First-principles data

- NbW5Mo (Fmm2), +2% biaxial strain in the (010) plane: HSE calculated band gap 0.00 eV
- rhombohedral Ru₃Ni₂Si₅ (ruthenium nickel silicide) (R3̄m): PET-OMat-S (machine-learned potential) volume 12.3 Å3/atom
- cubic intermetallic BaPtZn₃ (Pm3̄m): HSE E_form -0.53 eV/atom
- monoclinic Ge₃Si₂C (Cm): GGA-PBEsol volume 17.6 Å3/atom
- cubic La₃Cu₃Sb₄ (lanthanum copper antimonide) (I4̄3d), biaxial ε_∥ = +0.75%, (110) plane: r²SCAN optical transition energy (median) 2.396 eV, E_strained − E_unstrained 1.230 meV/atom, average of the two in-plane principal stresses (tension taken as positive) 1.157 GPa
- CoPdAs (F-43m): HSE (remark: doubtful: it includes the strain energy of another functional's geometry) E_form -0.01 eV/atom
- monoclinic Mg₆Te₅Se (C2/m): HSE (remark: doubtful) reciprocal of the direction-averaged inverse hole effective mass 0.534 mₑ
- Al2PAs (P-4m2): CHGNet 0.3.0 (machine-learned potential) (remark: without LO-TO splitting) highest-frequency Γ mode without LO–TO splitting 322 cm-1
- tetragonal SrLi₄Ge₃ (strontium lithium germanide) (P4/mmm): LDA near-Fermi-level density of states (DOS, window half-width ≈ 0.2 eV) 0.460 states/eV per atom
- tetragonal NiAg₂Sr₂O₂Se₂ (I4/mmm): PBEsol+DMFT calculated band gap 1.04 eV
- tetragonal PdN₂F₁₄ (I4/m), biaxial ε_∥ = +3%, (001) plane: HSE06+D3 lattice parameter a 7.116 angstrom, c-axis lattice parameter 8.933 angstrom, mass density 2.939 g cm⁻³, nearest-neighbor distance averaged over all atoms 1.558 angstrom, minimum distance from Pd to its nearest neighbors 1.908 angstrom, distance from Pd to its farthest first-shell neighbor 1.914 angstrom
- trigonal Pt₄TaS₇Se₃ (P3m1): r2SCAN+D3(BJ) E_form -0.59 eV/atom
- tetragonal intermetallic Ta₂Ru₄CoNi (P4/mmm): GGA-PBEsol E_form -0.23 eV/atom
- rhombohedral lutetium sulfide (Lu₂S₃) (R3̄m): HSE06+D3 volume 25.5 Å3/atom
- orthorhombic intermetallic AuCu₅ (Pmmn), uniaxial [001] strain of +1.5%, laterally clamped: r²SCAN nearest-neighbor distance averaged over all atoms 2.556 angstrom, minimum distance from Au to its nearest neighbors 2.633 angstrom, distance from Au to its farthest first-shell neighbor 2.687 angstrom
- tetragonal intermetallic UPt₂In (I4/mmm): MACE-MPA-0 (machine-learned potential) volume 20.1 Å3/atom
- zinc-blende CdS (F-43m), +2% uniaxial strain along [110]: optB88-vdW volume 26.6 Å3/atom [experimental value: unstrained CdS (F-43m): volume 24.81 Å³/atom (diffraction)]
- orthorhombic Ga₂BPAs₂ (Imm2), biaxial ε_∥ = +1%, (001) plane: LDA volume 18.5 Å3/atom
- trigonal Fe₂In₂STe₃ (P3m1): LDA near-Fermi-level density of states (DOS, window half-width ≈ 0.2 eV) 0.591 states/eV per atom, spin polarization ratio near the Fermi energy -0.62 %, maximum local spin moment 2.059 μ_B
- hexagonal magnesium sulfide (MgS) (P6₃mc), initialized in the P63mc phase: GGA-PBEsol (remark: doubtful: two programs disagree under PBEsol; without LO-TO splitting) highest-frequency Γ mode without LO–TO splitting 394 cm-1 [experimental value: MgS (Fm-3m): highest zone-centre phonon 240 cm⁻¹ (infrared spectroscopy)]
- VCrB2 (Amm2), +0.75% biaxial strain in the (001) plane: r²SCAN lattice parameter a 2.949 angstrom, unit-cell edge length b 2.996 angstrom, c-axis lattice parameter 7.868 angstrom, mass density 5.950 g cm⁻³, nearest-neighbor distance averaged over all atoms 1.992 angstrom, minimum distance from Cr to its nearest neighbors 2.199 angstrom
- monoclinic intermetallic Pt₂CuAl (P2/m), -2% axial strain in the [001] direction: v2-sregTM near-Fermi-level density of states (DOS, window half-width ≈ 0.2 eV) 0.471 states/eV per atom, mean Fermi velocity ⟨v_F⟩ 5.065 10⁵ m/s
- orthorhombic intermetallic NiCuIr (Imma), at a pressure of 4.5 GPa: HSE03 calculated band gap 0.00 eV
- triclinic AgAuGa₂S₈ (silver gold gallium sulfide) (P1̄): LDA near-Fermi-level density of states (DOS, window half-width ≈ 0.4 eV) 0.387 states/eV per atom
- hexagonal krypton (Kr) (P6₃/mmc), at a pressure of 4 GPa: HSE06+D3 conduction-band effective mass 0.38 mₑ [experimental value: Kr (solid, Fm-3m) at ambient pressure: electron mass 0.5 m_e (from Wannier series of methyl iodide impurity, impurity absorption spectra)]
- trigonal FeAcO₆Br (P312), fixed AcFeO₆I cell: MGGAC (remark: doubtful) magnetic moment 0.22 μB per atom
- cubic intermetallic UFe₄Al (F4̄3m): r²SCAN (remark: doubtful) magnetic moment 1.19 μB per atom
- tetragonal intermetallic Ti₈AgPdZn₂ (I4/mmm), +1% axial strain in the [001] direction: r2SCAN-L near-Fermi-level density of states (DOS, window half-width ≈ 0.4 eV) 0.757 states/eV per atom
- Ti2V2SSe7 (P3m1): HSE06+D3(BJ) maximum local spin moment 1.306 μ_B
- orthorhombic copper(I) telluride (Cu₂Te) (Cmcm), biaxial ε_∥ = -1%, (010) plane: r2SCAN+D4+SOC volume 19.3 Å3/atom
- Li2Ba2SbBi (P-6m2), +1.5% shear strain between [0001] and [11-20]: LDA calculated band gap 0.68 eV
- rock salt yttrium nitride (Fm3̄m): LDA volume 14.1 Å3/atom [experimental value: volume 14.50 Å³/atom (diffraction)]